{"formula": "BiSbTe3", "case": "neutral antimony antisite on the tellurium site (Sb_Te) (next to 4 Bi and 2 Sb) in a sheet, calculated in a cell of 20 atoms", "xc": "PBE", "remark": "doubtful", "calculated maximum bandgap in the neighbourhood of the Fermi energy [eV]": 0.674}
{"formula": "(1 0 0)-oriented tetragonal Co2ScSi2 surface", "sg": "No. 139", "case": "t_film = 7.5 Å", "xc": "LDA", "calculated bandgap [eV]": 0.0}
{"formula": "(0 0 1)-oriented monoclinic Ti2GeSi3 surface", "sg": "No. 13", "case": "t_film = 8.6 Å", "xc": "PBEsol", "work function [eV]": 3.9}
{"formula": "rock-salt AgCl", "sg": "Fm-3m", "case": "(001) surface, 8.2 Å film", "xc": "WC", "ionization potential (IP) [eV]": 5.4, "expt.": "AgCl (Fm-3m): ionisation energy = 7.55 eV (UPS)"}
{"formula": "monoclinic SnNbS2Se2", "sg": "No. 8", "case": "two-dimensional crystal, number of layers: 2", "xc": "r2SCAN+rVV10", "work function [eV]": 5.6}
{"formula": "(1 1 0)-oriented tetragonal VTa2 surface", "sg": "No. 139", "case": "t_film = 4.5 Å", "xc": "PBEsol", "mean NN distance [Å]": 2.514, "film thickness (nucleus to nucleus) [Å]": 2.123, "minimum distance between any two atoms [Å]": 2.514}
{"formula": "tetragonal PbSnZr2Ba4O12", "sg": "No. 139", "xc": "MACE-MPA-0 (machine-learned potential)", "volume per atom [Å^3/atom]": 15}
{"formula": "monoclinic In2Cu3ScO6", "sg": "No. 12", "xc": "PBE0", "calculated maximum bandgap in the neighbourhood of the Fermi energy [eV]": 3.083, "calculated E_LUMO − E_HOMO [eV]": 3.083}
{"formula": "(11-20)-oriented trigonal YLaO3 surface", "sg": "No. 156", "case": "t_film = 5.7 Å", "xc": "PBEsol", "mean NN distance [Å]": 2.198, "film thickness (nucleus to nucleus) [Å]": 4.398, "minimum distance between any two atoms [Å]": 2.062}
{"formula": "chalcopyrite AgGaS2", "sg": "I-42d", "case": "(110) surface, 6.0 Å film", "xc": "LDA", "remark": "doubtful: it includes the strain energy of another functional's geometry", "γ_surf [J/m^2]": 0.6}
{"formula": "tetragonal AlLaO3", "sg": "No. 140", "case": "neutral lanthanum antisite on the aluminum site (La_Al), calculated in a cell of 40 atoms", "xc": "HSE06@PBE", "calculated maximum bandgap in the neighbourhood of the Fermi energy [eV]": 5.678, "calculated E_LUMO − E_HOMO [eV]": 5.678, "expt.": "undoped AlLaO3 (R-3c): band gap = 5.6 eV (single crystal, optical measurement)"}
{"formula": "(0001)-oriented hcp Ni surface", "sg": "No. 194", "case": "t_film = 12.1 Å", "xc": "PBEsol", "mean NN distance [Å]": 2.436, "film thickness (nucleus to nucleus) [Å]": 9.992, "minimum distance between any two atoms [Å]": 2.431}
{"formula": "(1 0 0)-oriented tetragonal RbCs surface", "sg": "No. 123", "case": "t_film = 13.9 Å", "xc": "PBE", "γ_surf [J/m^2]": 0.1}
{"formula": "hexagonal WSeTe", "sg": "No. 186", "case": "two-dimensional crystal, number of layers: 3", "xc": "r2SCAN", "calculated bandgap [eV]": 0.2}
{"formula": "tetragonal Al2AsP", "sg": "No. 115", "xc": "PBEsol+D3(BJ)", "remark": "doubtful", "total (electronic + ionic) dielectric constant": 11}
{"formula": "tetragonal Os2CsO6", "sg": "No. 141", "case": "neutral osmium vacancy (V_Os), calculated in a cell of 36 atoms", "xc": "PBE", "mean radial displacement of the defect's first coordination shell (positive outward) [Å]": 0.162, "max. displacement of host atoms [Å]": 0.279}
{"formula": "cubic Pb4SeS3", "sg": "No. 221", "xc": "BLYP", "volume per atom [Å^3/atom]": 30}
{"formula": "NaMgAs", "sg": "P4/nmm", "case": "(001) surface, 21.6 Å film", "xc": "PBE", "electron affinity (EA) [eV]": 2.0}
{"formula": "CdHgSSe", "sg": "P3m1", "case": "(11-20) surface, 6.5 Å film", "xc": "PET-OMAD-S (machine-learned potential)", "γ_surf [J/m^2]": 0.3}
{"formula": "(1 1 0)-oriented zinc-blende SiGe surface", "case": "H-passivated thin film, t = 5.9 Å", "xc": "PBE", "remark": "doubtful: it includes the strain energy of another functional's geometry", "E_surf with the bulk solid and H2 molecules as reference states [J/m^2]": 0.128}
{"formula": "LaPtGe", "sg": "I41md", "case": "(110) surface, 7.6 Å film", "xc": "PBE", "work function [eV]": 3.5}
{"formula": "MgCdZn2S4", "sg": "Cm", "xc": "r2SCAN", "volume per atom [Å^3/atom]": 22}
{"formula": "monoclinic InPd2Sr2", "sg": "No. 15", "xc": "r2SCAN", "unit-cell edge length a [Å]": 10.47, "unit-cell parameter b [Å]": 6.055, "c [Å]": 8.366, "ρ [g/cm³]": 6.478, "mean NN distance [Å]": 2.944, "angle β between the conventional lattice vectors a and c [degrees]": 103.7, "expt.": "a = 10.487, b = 6.035, c = 8.306 Å (Crystal structure determination, on the paper's own axes)"}
{"formula": "rhombohedral AlGa2InSb4", "sg": "No. 160", "case": "neutral aluminum self-interstitial (Al_i), 32-site supercell, all Δμ = 0 relative to the elemental phases", "xc": "PBEsol", "remark": "doubtful", "E_form [eV]": 1.1}
{"formula": "TeO2", "sg": "P43212", "case": "(001) surface, 11.2 Å film", "xc": "MACE-MPA-0 (machine-learned potential)", "γ_surf [J/m^2]": 0.3}
{"formula": "(0 1 0)-oriented orthorhombic MoWGe2Si2 surface", "sg": "No. 38", "case": "t_film = 7.0 Å", "xc": "PBE", "γ_surf [J/m^2]": 1.9}
{"formula": "trigonal TiZrHfPb3O9", "sg": "No. 156", "xc": "PBEsol", "remark": "doubtful", "conduction-band effective mass [mₑ]": 0.39}
{"formula": "tetragonal VNbGa2Pb4O12", "sg": "No. 139", "xc": "optB86b-vdW", "calculated bandgap [eV]": 0.3}
{"formula": "NbWS2Se2", "sg": "P3m1", "case": "neutral W vacancy, 24-atom cell, from the pure elements", "xc": "MS2", "remark": "doubtful: it includes the strain energy of another functional's geometry", "E_form [eV]": 5.3}
{"formula": "MgCdSnSiO6", "sg": "R3", "case": "Au substituting for Mg, 1 in 4", "xc": "r2SCAN", "substitution energy E_sub [eV]": 8.3}
{"formula": "sudburyite (PdSb)", "sg": "P63/mmc", "case": "Bi substituting for Sb, 1 in 16", "xc": "PBE", "average DOS within approximately ±0.4 eV of the Fermi level [states/eV per atom]": 0.470}
{"formula": "monoclinic SiGe3S8", "sg": "No. 5", "xc": "r2SCAN+rVV10", "remark": "doubtful: it includes the strain energy of another functional's geometry", "formation energy from the elements [eV per atom]": -0.5}